With r²SCAN, we obtain for η-W6Ni6C an enthalpy of formation of -0.07 eV per atom. With a learned potential, harmonic, on a structure that the potential relaxed and DFT didn't, we obtain for CsAuO2 in I41/amd a wavenumber of the lowest-lying q = 0 optical phonon computed with an ML potential (negative for an unstable mode) of -61 cm^-1, a ML-potential frequency of the top Gamma-point phonon excluding the LO shift of 654 cm^-1, a minimum phonon frequency over cell-doubling q-points with a machine-learned interatomic potential (negative values denote imaginary frequencies) of -59 cm^-1, a most negative phonon frequency (MLIP, 0 if no imaginary modes) of -61 cm^-1 and a maximum phonon frequency (machine-learning potential) of 670 cm^-1. Measurements on Sm2O3 (cubic, Ia-3) find a band gap of 5.0 eV. With HSE06, we obtain for hexagonal Sm2O3 in P-3m1 (remark: 4f levels left out) a calculated band gap of 5.48 eV. Experiment gives MnSn(BO3)2 (R-3) a volume of 10.15 Å³/atom (diffraction). Calculations on tusionite (MnSn(BO3)2) with r2SCAN+U yield a volume of 10.1 Å3/atom. With r²SCAN, we obtain for NaMn2Si2 in I4/mmm a volume of 17.4 Å3/atom. Experiment gives Na2In2GeSe6 (Cc) a band gap of 2.47 eV (monoclinic). Calculations on Na2In2GeSe6 in Cc with DD-RSH-CAM with spin-orbit coupling yield a calculated band gap of 2.98 eV. In the lab, NaN3 (R-3m) shows a formation enthalpy of 22 kJ/mol (298 K). Calculations on NaN3 in C2/m with r2SCAN+rVV10 yield an enthalpy of formation of -0.17 eV per atom. With PBEsol+DMFT at 600 K, we obtain for MnTcO3 in R-3 (double counting: following, kelvin: 600) a share of the density of states projected onto magnetic ions at the poorer edge of that gap of 63 %. Calculations on YBiMn2O6 in Pmc21 with r²SCAN yield a theoretical density of 7.15 g/cm³ and an atomisation energy per atom of 5.34 eV per atom. With r²SCAN, we obtain for the (112) surface of Ta4CoAs in I422 (no spin) a surface energy γ of 2.59 J/m2. Calculations on La2GeI2 in R-3m with r²SCAN yield a calculated band gap of 0.66 eV. With r2SCAN+rVV10, we obtain for AgPbTe2 in Fd-3m a total magnetic moment per atom of 0.00 μB/atom. With r2SCAN+U, we obtain for TlCuNiF6 in F-43m a maximum local magnetic moment of 1.65 μ_B, a magnetic polarization J of 0.00 T and a magnitude of the spin polarization at the Fermi level of 81 %. With r²SCAN, we obtain for OsInGa2 in P-421m a volume of 19.4 Å3/atom. With r²SCAN, we obtain for YTi3Fe6Co2 in P3m1 a theoretical density of 6.77 g/cm³, an energy above the convex hull of competing phases of 72 meV atom⁻¹, an atomisation energy per atom of 4.78 eV per atom and a density of states at the Fermi level of 0.66 per eV per atom. Calculations on CsKAgSb in P21/m with r2SCAN+rVV10 yield a theoretical density of 4.53 g/cm³, an energy above the convex hull of competing phases of -3 meV atom⁻¹ and an atomisation energy per atom of 2.41 eV per atom.